Compound	Symmetry	System	experiment	Theory	Remark	Result
TiPtRu2	P4/mmm	-	-	DFT (PBEsol)	-	E_f -0.49 eV per atom
Sn6SiC	P3m1	+1.5% (0001) biaxial strain, out-of-plane dimension fixed	-	DFT-LDA	-	average DOS within approximately ±0.2 eV of the Fermi level 0.277 states/eV per atom
Mg2CdO3	P-6m2	-	-	r2SCAN meta-GGA	-	E_f -2.27 eV per atom
BaSi2 (barium silicide)	P6/mmm	uniaxial [11-20] strain of +1%	BaSi2 (orthorhombic, Pnma): highest zone-centre phonon 486 cm⁻¹ (film, Raman microscopy)	HSE06 hybrid DFT	without LO-TO splitting	top zone-centre optical mode 448 1/cm
SnHfO3	R3m	-	-	PET-OMAD-S+D3(BJ) (machine-learned potential)	-	mean κ_lat (T = 300 K) 4.523 W m⁻¹ K⁻¹; κL (⊥ c, 300 K) 5.016 W m⁻¹ K⁻¹; lattice thermal conductivity in the c direction at room temperature 3.536 W m⁻¹ K⁻¹; average lattice thermal conductivity of the isotopically pure crystal at room temperature 4.547 W m⁻¹ K⁻¹
Ga2AlP3	Pmm2	-	-	DFT (PBEsol)	without LO-TO splitting	top zone-centre optical mode 446 1/cm
Ti2Ru3Sb2	R3m	-	-	r2SCAN meta-GGA	-	effective mass of electrons 0.69 m_e
ZrNi3Si2	P6/mmm	-	-	r2SCAN meta-GGA	doubtful	bulk elastic modulus 196 GPa
Li2Ba2ZrS5	C2/m	(001) in-plane biaxial strain of -1%	-	DSH	-	computed VBM–CBM gap 2.49 eV
ZrTe	P-6m2	+1.5% uniaxial strain along [11-20]	unstrained ZrTe (P-6m2): volume 23.68 Å³/atom (diffraction)	LAK	-	atomic volume 25.3 Å3/atom
SrAuLiSi2	I-4m2	-	-	HSE06 hybrid DFT	-	E_f -0.47 eV per atom
TlBiS2 (thallium bismuth disulfide)	R3m	-	TlBiS2 (R-3m): band gap 0.4 eV	HSE06 hybrid DFT	-	computed direct gap Eg,dir 1.133 eV
Al3BP3As	Pmm2	+1.5% biaxial strain in the (001) plane, other dimensions held	-	HSE06 hybrid DFT	-	computed VBM–CBM gap 1.57 eV
VAu4	I4/mmm	(001) in-plane biaxial strain of -3%	-	LDA (VWN)	-	average DOS within approximately ±0.2 eV of the Fermi level 0.588 states/eV per atom
PbGe2S2Se	Cmc21	-	-	HSE06 hybrid DFT	without LO-TO splitting	top zone-centre optical mode 315 1/cm
wurtzite ZnSe	P63mc	-4.5% biaxial strain in the (10-10) plane	unstrained ZnSe (zincblende, F-43m): static permittivity 9.2	r2SCAN meta-GGA	-	static εr 8.9
MgHgSnPbP4	I-4	-	-	DFT (PBEsol)	-	atomic volume 25.6 Å3/atom
Rb2NbSeBr5	I4mm	-	-	r2SCAN+D3(BJ)-ATM	doubtful	effective mass of electrons 1.38 m_e
TiAl3-type TaPd3	-	(001) in-plane biaxial strain of -1.5%	-	EAM (force field)	doubtful: it relaxed to a cell whose proportions differ from the given one's by over 8%	lowest optical-branch frequency at the BZ center (negative for an imaginary mode) 94.69 1/cm
CaCu2Sn2	C2/m	-	-	HSE06 hybrid DFT	-	E_f -0.35 eV per atom
HgZn3SSe3	Cm	-	-	DFT (PBEsol)	-	computed direct gap Eg,dir 0.537 eV
Ca4Ru	Pm-3m	-	-	HISS	-	average DOS within approximately ±0.2 eV of the Fermi level 0.501 states/eV per atom
ordered GeS1.5Te0.5	P3m1	-	-	rVV10	-	atomic volume 22.6 Å3/atom
NiAg3In2	P-3m1	-	-	r2SCAN meta-GGA	-	atomic volume 17.4 Å3/atom